Computed values

* W6Cu7 in R-3m, +3% uniaxial strain along [1-100]: optB88-vdW density of states within about 0.4 eV of the Fermi level 0.695 states/eV per atom
* Na2Fe2OSe2 in I4/mmm, spins up-up-down-down: DFT-PBEsol density of states within about 0.4 eV of the Fermi level 0.593 states/eV per atom, largest spin moment on one atom 3.240 μB, energy relative to the parallel start -7.226 meV per Fe atom [experiment: Na2Fe2OSe2 (I4/mmm): ordered moment = 3 μB (powder, for Fe, 57Fe Mössbauer hyperfine field extrapolated to 0 K)]